[DFT-PBEsol] Cs2MoCl5 [P4/mmm] (remark: not the ground state): formation energy per atom = -1.5 eV/atom
[SOGGA] CsAgPo [P4/nmm]: formation energy per atom = -0.4 eV/atom
[DFT-HSE06] La6BiSe12 [R-3]: calculated band gap Eg = 0.0 eV
[SevenNet-0+D3(BJ) (machine-learned potential)] Ag2CaSnS4 [I-42m] (remark: doubtful: it relaxed to a cell whose proportions differ from the given one's by over 8%): volume = 25 Å³/atom
[MACE-MPA-0 (machine-learned potential)] TiSiO4 [F-43m]: polycrystalline shear modulus in the Voigt-Reuss-Hill approximation = 26.73 GPa, VRH Young's modulus = 73.93 GPa, C11 = 127.2 GPa, C12 = 94.15 GPa, C44 = 36.92 GPa, VRH Poisson's ratio = 0.383
[PET-OMAD-S (machine-learned potential)] RbLuRuH6 [F-43m]: wavenumber of the lowest-lying optical phonon at the Brillouin zone centre (negative if imaginary) = -223.8 cm^-1
[DFT-r2SCAN] MnFeGa2 [Fm-3m], on the lattice of MnFeAl2 (remark: without LO-TO splitting): highest optical phonon frequency at Γ = 256 cm^-1
[MACE-MPA-0 (machine-learned potential)] W (tungsten) [P6/mmm]: volume = 17 Å³/atom; vs measured: W (Im-3m): volume 15.85 Å³/atom (diffraction)